cesium thallium tin fluoride CsTlSnF₆ (space group P312, #149)
functional: B3PW91
calculated band gap: 6.6 eV

In₃AsS₂Se₄ (space group Cm, #8)
functional: HSEsol
calculated minimum direct band gap: 1.137 eV

intermetallic MgZr₃Ti₂ (space group P4/mmm, #123)
functional: DFT (PBEsol)
lowest q = 0 optical phonon frequency ν_opt (minus sign if imaginary): 66.59 cm-1
phonon-induced electrical resistivity parallel to the basal plane at room temperature: 50.75 μΩ-cm
phonon-limited resistivity along the c axis at room temperature: 117.3 μΩ-cm
dimensionless electron–phonon coupling λ_el-ph: 0.886
average distance an electron travels between collisions at room temperature: 2.247 nm

intermetallic Ba₂Ga (space group I4/mcm, #140)
functional: DFT (PBEsol)
electronic DOS in a window of about ±0.2 eV centered on the Fermi energy: 1.037 states/eV per atom
shear modulus (VRH average): 9.33 GPa
polycrystalline Young's modulus (Hill): 24.01 GPa
single-crystal elastic constant C11: 31.95 GPa
single-crystal elastic constant C12: 13.68 GPa
single-crystal elastic constant C13: 10.01 GPa

Ta2Mo3Ni (space group R-3m)
functional: PET-OMat-S (machine-learned potential)
shear modulus (VRH average): 65.88 GPa
polycrystalline Young's modulus (Hill): 179.2 GPa
single-crystal elastic constant C11: 306.5 GPa
single-crystal elastic constant C12: 192.1 GPa
single-crystal elastic constant C13: 147.0 GPa
single-crystal elastic constant C33: 340.2 GPa

intermetallic PdCu₄ (space group I4/m, #87), +2.25% uniaxial strain along [001], other dimensions held
functional: hybrid DFT (HSE06)
electronic DOS in a window of about ±0.2 eV centered on the Fermi energy: 0.249 states/eV per atom
ΔE vs. the undeformed cell: 3.268 meV per atom
stress along the uniaxial loading direction (positive for tension): 3.536 GPa

titanium antimonide Ti₃Sb (space group Pm3̄m, #221)
functional: rev-vdW-DF2
calculated band gap: 0.0 eV
experiment: Ti3Sb (Pm-3n): band gap = 0 eV (a metal, no gap)

silver indium gallium selenide Ag₂InGaSe₄ (space group I4̄, #82), on the lattice of Ag2InGaS4
functional: hybrid DFT (HSE06)
calculated band gap: 1.5 eV
experiment: unstrained AgGa0.5In0.5Se2 (alloy, I-42d): band gap = 1.4 eV (optical transmission edge)

TlSbF₆ (space group C2/m, #12), +1% biaxial strain in the (001) plane
functional: DFT (PBEsol)
cell volume per atom: 20 Å3/atom

ordered Cs₀.₅K₀.₅S (space group Imm2, #44), on the lattice of CsRbS2
functional: hybrid DFT (HSE06)
calculated band gap: 2.8 eV

RuIn3 (space group P42/mnm), +1.2% biaxial strain in the (110) plane
functional: DFT (PBEsol)
remark: without LO-TO splitting
ω_max(Γ): 253 cm-1

Ta3RuN4 (space group P-3m1)
functional: hybrid DFT (HSE06)
formation energy per atom: -0.7 eV atom⁻¹

HfNH (space group F4̄3m, #216)
functional: DFT (r2SCAN)
formation energy per atom: -1.4 eV atom⁻¹

Ti6Nb3NiPd2 (space group Cmmm)
functional: HSEsol
calculated band gap: 0.0 eV

NbMoS₃Se (space group P3m1, #156), +1.5% uniaxial strain along [11-20], other dimensions held
functional: rVV10
lowest q = 0 optical phonon frequency ν_opt (minus sign if imaginary): 22.24 cm-1

hafnium vanadium nitride Hf₂VN₃ (space group Immm, #71)
functional: DFT (r2SCAN)
magnetic moment: 0.4 μB/atom